Simulation summary

1. monoclinic TiWNiAl₅ [No. 3], ε = +3% along [010], all other strain components zero: PBEsol density of states within about 0.2 eV of the Fermi level 0.634 states/eV per atom, energy relative to the unstrained cell 11.52 meV/atom, uniaxial stress, positive in tension 8.353 GPa
2. tetragonal FePtNi₂ [No. 123]: PBEsol elastic constant C13 185.8 GPa, elastic constant C33 322.0 GPa, elastic constant C44 143.8 GPa, largest spin moment on one atom 2.964 μB, magnetocrystalline anisotropy (positive for an easy axis) -0.129 meV/atom, magnetocrystalline anisotropy per volume (positive for an easy axis) -1.735 MJ/m³
3. IrIn2 [Fm-3m], on the lattice of IrPb2: PBEsol elastic constant C44 31.16 GPa, Poisson's ratio (Hill average) 0.290, longitudinal speed of sound in a polycrystal 3.201 km/s, transverse speed of sound in a polycrystal 1.741 km/s, elastic Debye temperature 201.2 K
4. trigonal In₆P₂AsSb₃ [No. 156]: r2SCAN bulk modulus 51 GPa
5. rhombohedral CaNiSi₂ [No. 166]: LDA energy of formation -0.67 eV per atom
6. rhombohedral Au₂NiSn [No. 160]: HSE12+SOC density of states within about 0.2 eV of the Fermi level 0.344 states/eV per atom, mean Fermi velocity 9.254 10⁵ m/s
7. tetragonal Y₄Hf₃ [No. 139]: optB88-vdW (remark: doubtful: the average over energy may be far from the value at the Fermi level itself, and can even change the other way) density of states within about 0.2 eV of the Fermi level 1.625 states/eV per atom
8. rhombohedral NaLaCu₂I₆ [No. 148]: PET-OMat-S (machine-learned potential) lowest optical phonon at the zone centre (negative if imaginary) 21.64 cm⁻¹
9. InCoS2 [P63/mmc]: LDA density of states within about 0.2 eV of the Fermi level 0.572 states/eV per atom
10. cubic MnNi₇ [No. 225]: MACE-MPA-0 (machine-learned potential) volume 11.2 Å³ per atom
11. tetragonal RhCo₂Ni₂Al₅ [No. 123]: HSE06 elastic constant C33 307.1 GPa, elastic constant C44 140.8 GPa, Poisson's ratio (Hill average) 0.239, longitudinal speed of sound in a polycrystal 7.281 km/s, transverse speed of sound in a polycrystal 4.262 km/s, elastic Debye temperature 618.1 K
12. trigonal Li₂SrO₂ [No. 164]: MACE-MPA-0 (machine-learned potential) lowest optical phonon at the zone centre (negative if imaginary) 170.0 cm⁻¹
13. monoclinic C₂H₉N₄O₄P [No. 9], under an applied pressure of 3 GPa: HSE06+D3 volume 8.0 Å³ per atom [experiment: C2H9N4O4P (Cc) at ambient pressure: volume = 9.31 Å³/atom (293 K, diffraction)]
14. tetragonal HfIrGa₅ [No. 123]: PET-MAD-S 1.6 (machine-learned potential) lowest optical phonon at the zone centre (negative if imaginary) 74.31 cm⁻¹
15. tetragonal Hf₃Mn₂Ag [No. 123]: r²SCAN+rVV10 theoretical band gap 0.00 eV
16. monoclinic CsCdAlP₂ [No. 12]: HSE06 volume 28.4 Å³ per atom
17. trigonal Sn₅Pb₄Si₃ [No. 156], ε_biax = +3% in the (11-20) plane: r2SCAN density of states within about 0.4 eV of the Fermi level 0.236 states/eV per atom, energy relative to the unstrained cell 15.54 meV/atom, mean in-plane stress, positive in tension 2.420 GPa
18. tetragonal KMg₄PAs₂ [No. 123], under an applied pressure of 3 GPa: HSE06 lattice constant a 4.301 Å, lattice constant c 9.827 Å, density 2.897 g/cm³, mean distance to the nearest neighbour 2.708 Å, shortest distance from Mg to its first shell of neighbours 2.564 Å, longest distance from Mg to its first shell of neighbours 2.682 Å
19. rhombohedral Y₄Pd₂ZnGa [No. 166]: r2SCAN energy of formation -0.71 eV per atom
20. tetragonal Pb₃Hg₃S₂Te₄ [No. 99]: WC (remark: doubtful: it includes the strain energy of another functional's geometry) energy of formation -0.18 eV per atom
21. AgCu2LaBi2 [P-3m1]: PBEsol density 10.04 g/cm³, mean distance to the nearest neighbour 2.816 Å, lattice constant a 4.533 Å, lattice constant c 7.364 Å, mean distance from the Cu site to its 7 nearest neighbours 2.787 Å
22. Mg4CuSe5 [Immm]: PBEsol volume 19.4 Å³ per atom
23. trigonal MgTiN₂ [No. 156]: PET-OMat-S (machine-learned potential) lowest optical phonon at the zone centre (negative if imaginary) 56.05 cm⁻¹
24. MgLu2B6 [P6/mmm], P6/mmm order with 33% unlike pairs: HSE06 theoretical band gap 0.00 eV
25. trigonal GaAl₃N₂P₂ [No. 156]: PBEsol (remark: without LO-TO splitting) top optical phonon 686 cm⁻¹
26. Hf3NiP [Cmcm]: HSE06 theoretical band gap 0.00 eV
27. tetragonal Zr₂Sn [No. 140]: OFR2 volume 22.5 Å³ per atom
28. trigonal Cd₃Zn₅S₆Se₂ [No. 156]: PET-MAD-S 1.6 (machine-learned potential) bulk modulus 64 GPa
29. tetragonal WCo₂Pt [No. 119], ferromagnetic configuration: PBEsol net moment 0.33 μB per atom
30. O1-NiO2 [P-3m1], +3.38% shear strain between [11-20] and [1-100]: rev-vdW-DF2 theoretical smallest direct gap 0.905 eV
31. half-Heusler YNiBi [F-43m]: WC volume 21.8 Å³ per atom
32. SnSi7 [P-4m2]: WC volume 21.6 Å³ per atom